First-principles data

| Formula | Space group | Case | Functional | Remark | Result | observed |
|---|---|---|---|---|---|---|
| orthorhombic ScPSe | Pnma | - | r2SCAN+rVV10 | - | magnetic moment 0.0 μB per atom | - |
| HF + O=C(O)C(F)Cl (230 °C, 5000 Pa) | - | - | B3LYP-D3(BJ) saddle energies with OrbMol vibrations in Eyring rates | the pressure is the additive's, beside 1,000 Pa of HF | helper's share of the nitride's rate 0.95; log10 of the selectivity for nitride 4.37 | - |
| Ba2PtGe3 | P6/mmm | (20-21) surface | r2SCAN | - | work function 3.1 eV | - |
| 500 °C-annealed GaAs with a GaP content of 5% and zinc doping of 10^16.2 cm⁻³ (growth conditions: 700 °C, anion share 0.65, 10^−2 bar hydrogen) | - | - | r2SCAN | - | supersaturation -1.43 eV | - |
| tetragonal BaPtZn | P4/nmm | - | r2SCAN | - | density 8.74 g/cm³; cohesive energy 3.76 eV/atom; states at Fermi level 0.282 per eV per atom | - |
| MoCrAl2B2 | Amm2 | - | r2SCAN | - | magnetic moment 0.0 μB per atom | - |
| tetragonal tetrasodium orthosilicate | P-421c | - | r2SCAN | - | magnetic moment 0.0 μB per atom | - |
| tetragonal CuBe2GaTe4 | I-4 | - | HSE06+D3 | - | formation energy -0.4 eV per atom | - |
| cotunnite (lead dichloride) | Pnma | - | r2SCAN+rVV10 | - | volume 26 Å³ per atom | volume 25.91 Å³/atom (diffraction) |
| CaAl2Si2-type BaMg2As2 | P-3m1 | - | HSE06 | - | formation energy -1.1 eV per atom | - |
| rhombohedral Rh4As3Te2 | R3m | - | r2SCAN | - | magnetic moment 0.0 μB per atom | - |
| cubic YRh2Sb | Fm-3m | (110) slab | r2SCAN | - | surface energy 0.8 J/m² | - |
| cubic AuInGa | F-43m | (111) slab | r2SCAN+rVV10 | - | surface energy 0.9 J/m² | - |
| K2ZrO3 | C2/m | - | r2SCAN+U, scaled to measurement | - | energy of Mn⁴⁺'s ²E line from r2SCAN+U 1.98 eV | - |
| HfPoSe | Pnma | - | r2SCAN | - | density 8.27 g/cm³; energy above competing phases 1 meV/atom; cohesive energy 4.80 eV/atom; states at Fermi level 0.10 per eV per atom | - |
| trigonal Zr3O2N2F2 | P-3m1 | - | r2SCAN | - | calculated band gap 2.5 eV | - |